First-principles data

GGA-PBE gives intermetallic Ni2Rh [Immm, No. 71] a maximum local moment m_max of 0.82 μ_B, a saturation magnetization of 0.75 T, a magnitude of the spin polarisation of the Fermi-level density of states of 50 % and a magnetic energy difference ΔE = E_other − EFM (lowest-energy other order) of 41 meV per magnetic atom.
r2SCAN meta-GGA gives Eu2(CO3)F2 [Fmm2, No. 42] (remark: the magnetic order is undecided) a maximum local moment m_max of 6.74 μ_B, a saturation magnetization of 1.48 T and a magnetic energy difference ΔE = E_other − EFM (lowest-energy other order) of 0.0 meV per magnetic atom.
GGA-PBE predicts that Sc4AuTe2 [I4/mcm] has a maximum local moment m_max of 0.35 μ_B, a saturation magnetization of 0.16 T, a magnitude of the spin polarisation of the Fermi-level density of states of 43 % and a magnetic energy difference ΔE = E_other − EFM (lowest-energy other order) of 1.2 meV per magnetic atom.
GGA-PBE gives intermetallic Y3Co5 [Cmcm, No. 63] a maximum local moment m_max of 1.39 μ_B, a saturation magnetization of 0.00 T, a magnitude of the spin polarisation of the Fermi-level density of states of 0.0 % and a magnetic energy difference ΔE = E_other − EFM (lowest-energy other order) of -5 meV per magnetic atom.
r2SCAN meta-GGA gives HfNi5 [P6/mmm] a maximum local moment m_max of 0.44 μ_B, a saturation magnetization of 0.25 T, a magnitude of the spin polarisation of the Fermi-level density of states of 52 % and a magnetic energy difference ΔE = E_other − EFM (lowest-energy other order) of 17 meV per magnetic atom.
r2SCAN meta-GGA gives GdB2 [P6/mmm] a maximum local moment m_max of 7.09 μ_B, a saturation magnetization of 2.31 T, a magnitude of the spin polarisation of the Fermi-level density of states of 37 % and a magnetic energy difference ΔE = E_other − EFM (lowest-energy other order) of 17 meV per magnetic atom.
Experimentally, Cu2O(SO4) (C2/m) has an ordered moment of 0.86 μB (monoclinic dolerophanite, for Cu, 1.5 K, neutron powder diffraction). Experimentally, CuS0.5O2.5 (alloy, C2/m) has a saturation moment per atom of 0.0575 μB (along b, 1.5 K, neutron diffraction). r2SCAN meta-GGA predicts that Cu2O(SO4) [C2/m] has a maximum local moment m_max of 0.65 μ_B, a saturation magnetization of 0.00 T and a magnetic energy difference ΔE = E_other − EFM (lowest-energy other order) of -12 meV per magnetic atom.
r2SCAN meta-GGA predicts that KCuF4 [Cmcm] has a maximum local moment m_max of 1.09 μ_B, a saturation magnetization of 0.00 T and a magnetic energy difference ΔE = E_other − EFM (lowest-energy other order) of -290 meV per magnetic atom.
r2SCAN+U predicts that Rb2MoTeF5 [P1, No. 1] has a maximum local moment m_max of 1.45 μ_B, a saturation magnetization of 0.00 T and a magnetic energy difference ΔE = E_other − EFM (lowest-energy other order) of -3 meV per magnetic atom.
r2SCAN meta-GGA gives O3-type sodium titanium disulfide a maximum local moment m_max of 0.77 μ_B, a saturation magnetization of 0.00 T, a magnitude of the spin polarisation of the Fermi-level density of states of 0.0 % and a magnetic energy difference ΔE = E_other − EFM (lowest-energy other order) of -2 meV per magnetic atom.
r2SCAN meta-GGA predicts that the tantalum iron silicide Ta3Fe2Si3 [Cmcm, No. 63] (remark: the magnetic order is undecided) has a maximum local moment m_max of 0.72 μ_B, a saturation magnetization of 0.00 T, a magnitude of the spin polarisation of the Fermi-level density of states of 0.0 % and a magnetic energy difference ΔE = E_other − EFM (lowest-energy other order) of 0.0 meV per magnetic atom.
r2SCAN meta-GGA gives Li2NpSe3 [Cmmm] a maximum local moment m_max of 3.04 μ_B and a saturation magnetization of 0.00 T.
r2SCAN+rVV10 gives the potassium europium chloride KEuCl3 [R-3, No. 148] (remark: the magnetic order is undecided) a maximum local moment m_max of 6.86 μ_B, a saturation magnetization of 0.50 T and a magnetic energy difference ΔE = E_other − EFM (lowest-energy other order) of 0.0 meV per magnetic atom.
r2SCAN meta-GGA gives the europium copper silicide EuCuSi [P63/mmc, No. 194] a maximum local moment m_max of 6.71 μ_B, a saturation magnetization of 0.00 T, a magnitude of the spin polarisation of the Fermi-level density of states of 0.0 % and a magnetic energy difference ΔE = E_other − EFM (lowest-energy other order) of -6 meV per magnetic atom.
r2SCAN meta-GGA predicts that the lithium manganese carbide Li3MnC [P3m1, No. 156] has a maximum local moment m_max of 2.09 μ_B, a saturation magnetization of 0.32 T, a magnitude of the spin polarisation of the Fermi-level density of states of 32 % and a magnetic energy difference ΔE = E_other − EFM (lowest-energy other order) of 6.7 meV per magnetic atom.
Experimentally, CsCoO2 (Cmce) has an ordered moment of 2.628 μB (for Co, 300 K, neutron powder diffraction). r2SCAN+U gives the cesium cobalt oxide CsCoO2 [I4122, No. 98] a maximum local moment m_max of 2.69 μ_B, a saturation magnetization of 0.00 T and a magnetic energy difference ΔE = E_other − EFM (lowest-energy other order) of -333 meV per magnetic atom.